diaspore (aluminum oxide hydroxide) by r²SCAN+rVV10 => volume 7.3 Å³ per atom; vs measured: volume = 7.37 Å³/atom (diffraction)
BiO8Se2V (P2_1/c) by revPBE+D3 => volume 13.9 Å³ per atom; vs measured: volume = 13.71 Å³/atom (293 K, diffraction)
dipotassium chromate (Pnma) by r2SCAN meta-GGA => volume 16.5 Å³ per atom; vs measured: volume = 16.84 Å³/atom (diffraction)
Sb5O7I (P21/c) by optB88-vdW => volume 19.5 Å³ per atom; vs measured: volume = 19.20 Å³/atom (diffraction)
dinickel boride (I4/mcm) by revPBE => volume 8.9 Å³ per atom; vs measured: volume = 8.82 Å³/atom (diffraction)
alpha-tungsten(VI) chloride by PBE+D3 => volume 25.9 Å³ per atom; vs measured: volume = 25.50 Å³/atom (diffraction)
Nb2CAs MAX phase (P63/mmc) by PBEsol, at 300 K with vibrations, on the crystal relaxed again in that => volume 14.1 Å³ per atom
zinc-blende BeSe (F-43m) by PBE+D3 => volume 16.7 Å³ per atom
rhombohedral tetraboron carbide (R-3m) by AM05 => volume 7.3 Å³ per atom
Heusler GaHfPd2 by DFT (PBEsol) => volume 15.9 Å³ per atom
hexagonal tantalum diboride by revPBE => volume 9.3 Å³ per atom; vs measured: volume = 8.90 Å³/atom (diffraction)
monoclinic double perovskite strontium yttrium niobate by DFT-LDA => volume 13.5 Å³ per atom; vs measured: volume = 14.05 Å³/atom (293 K, diffraction)
CdCsSe3Sm (Cmcm) by r²SCAN+D4 => volume 32.4 Å³ per atom; vs measured: volume = 31.66 Å³/atom (153 K, diffraction)
Bi12SiO20 (I23) by DFT (PBE) => volume 16.5 Å³ per atom; vs measured: volume = 15.63 Å³/atom (diffraction)
Ni2OTi4 (Fd-3m) by vdW-DF2 => volume 13.7 Å³ per atom; vs measured: volume = 12.98 Å³/atom (diffraction)
PtS (P42/mmc) by DFT (PBEsol) => volume 18.3 Å³ per atom; vs measured: volume = 18.36 Å³/atom (diffraction)
Mn15Si26 (I-42d) by rVV10 => volume 12.1 Å³ per atom; vs measured: volume = 12.18 Å³/atom (diffraction)
tetrapotassium hexaniobate (Pna2_1) by r2SCAN meta-GGA => volume 15.6 Å³ per atom; vs measured: volume = 15.55 Å³/atom (diffraction)
L12 LaPd3 (Pm-3m) by BLYP => volume 20.3 Å³ per atom; vs measured: volume = 18.85 Å³/atom (diffraction)
Fe3Y (R-3m) by r²SCAN+D3 => volume 15.5 Å³ per atom
CuP2 (P21/c) by revPBE => volume 16.6 Å³ per atom; vs measured: volume = 16.14 Å³/atom (diffraction)
GeIn2Na2S6 (Cc) by HSE06 hybrid DFT => volume 25.9 Å³ per atom; vs measured: volume = 25.07 Å³/atom (293 K, diffraction)
Eu3S9Sb4 (Pnma) by r²SCAN+D3 => volume 23.9 Å³ per atom; vs measured: volume = 24.77 Å³/atom (diffraction)
ThRh3 (Pm-3m) by OFR2 => volume 17.0 Å³ per atom; vs measured: volume = 17.82 Å³/atom (diffraction)